Ba3P3O10Br (P212121): calculated and measured properties

Volume. Calculations give 16.88 Å³/atom with r2SCAN. Experiment gives 16.78 Å³/atom (293 K, diffraction).